According to PET-MAD-S 1.6 (machine-learned potential), TiWC (P3m1) (remark: without LO-TO splitting) has a highest optical phonon frequency at Γ of 671 cm⁻¹.

According to DFT-PBEsol, FeTeS (Pmn2<sub>1</sub>) (remark: without LO-TO splitting) has a highest optical phonon frequency at Γ of 362 cm⁻¹.

At the PET-OMAD-S (machine-learned potential) level, Pb<sub>3</sub>S<sub>2</sub>Se (Imm2) (remark: doubtful; without LO-TO splitting) shows a highest optical phonon frequency at Γ of 177 cm⁻¹.

At the PBE+D3(BJ) level, beta-indium(II) selenide (P6<sub>3</sub>/mmc) (remark: without LO-TO splitting) shows a highest optical phonon frequency at Γ of 225 cm⁻¹. In the lab, it shows a highest zone-centre phonon of 226.7 cm⁻¹ (single crystal, Raman).

At the DFT-PBEsol level, BiSb<sub>3</sub>Se<sub>2</sub>Te<sub>4</sub> (Cm) (remark: without LO-TO splitting) shows a highest optical phonon frequency at Γ of 174 cm⁻¹.

At the DFT-PBEsol level, zinc orthosilicate (Pbam) (remark: without LO-TO splitting) shows a highest optical phonon frequency at Γ of 793 cm⁻¹.

At the DFT-PBE level, Cd<sub>6</sub>Te<sub>5</sub>Se (P31m) (remark: without LO-TO splitting) shows a highest optical phonon frequency at Γ of 161 cm⁻¹.

At the DFT-PBEsol level, ordered CdS<sub>0.5</sub>Se<sub>0.25</sub>Te<sub>0.25</sub> (Cm) (remark: without LO-TO splitting) shows a highest optical phonon frequency at Γ of 267 cm⁻¹.

At the PET-MAD-S 1.6 (machine-learned potential) level, ordered InP<sub>0.6</sub>As<sub>0.4</sub> (R3m) (remark: without LO-TO splitting) shows a highest optical phonon frequency at Γ of 329 cm⁻¹.

According to SevenNet-0 (machine-learned potential), AuCuSn2 (P-3m1) (remark: without LO-TO splitting) has a highest optical phonon frequency at Γ of 168 cm⁻¹.

According to PET-OMat-S (machine-learned potential), InGaAsBi (R3m) (remark: without LO-TO splitting) has a highest optical phonon frequency at Γ of 222 cm⁻¹.

According to DFT-PBE, CaMgC4 (Cm) (remark: without LO-TO splitting) has a highest optical phonon frequency at Γ of 1881 cm⁻¹.

At the DFT-PBEsol level, Fe<sub>3</sub>Sn (Fm-3m) (remark: without LO-TO splitting) shows a highest optical phonon frequency at Γ of 256 cm⁻¹.

According to Stillinger-Weber (force field), monoclinic Cd3SSeTe (Cm) (remark: without LO-TO splitting) has a highest optical phonon frequency at Γ of 354 cm⁻¹.

At the PET-OMat-S (machine-learned potential) level, Fe2CoCu (Pmmm) (remark: without LO-TO splitting) shows a highest optical phonon frequency at Γ of 279 cm⁻¹.

At the MACE-MPA-0 (machine-learned potential) level, WVO<sub>4</sub> (Cmmm) (remark: doubtful: it relaxed to a cell whose proportions differ from the given one's by over 8%; without LO-TO splitting) shows a highest optical phonon frequency at Γ of 787 cm⁻¹.

According to PET-MAD-S 1.6+D3(BJ) (machine-learned potential), Ga<sub>2</sub>AlAsSb<sub>2</sub> (Imm2) (remark: without LO-TO splitting) has a highest optical phonon frequency at Γ of 350 cm⁻¹.

At the PET-OMat-S (machine-learned potential) level, RuNiAl<sub>6</sub> (P-6m2) (remark: without LO-TO splitting) shows a highest optical phonon frequency at Γ of 397 cm⁻¹.

At the MACE-MPA-0 (machine-learned potential) level, NbWGeSi<sub>3</sub> (Amm2) (remark: without LO-TO splitting) shows a highest optical phonon frequency at Γ of 370 cm⁻¹.

According to DFT-PBEsol, Hf5Zr (P-6m2) (remark: without LO-TO splitting) has a highest optical phonon frequency at Γ of 135 cm⁻¹.

According to PET-OMat-S (machine-learned potential), TaNbC2 (C2/m) (remark: without LO-TO splitting) has a highest optical phonon frequency at Γ of 655 cm⁻¹.

According to PET-OMAD-S (machine-learned potential), Pb5S4Se (I4/mmm) (remark: without LO-TO splitting) has a highest optical phonon frequency at Γ of 201 cm⁻¹.

At the DFT-PBE level, zinc silicon nitride (R-3m) (remark: without LO-TO splitting) shows a highest optical phonon frequency at Γ of 704 cm⁻¹.

At the DFT (LDA) level, ordered Sc<sub>0.5</sub>In<sub>0.5</sub>N (P4/mmm) (remark: without LO-TO splitting) shows a highest optical phonon frequency at Γ of 520 cm⁻¹.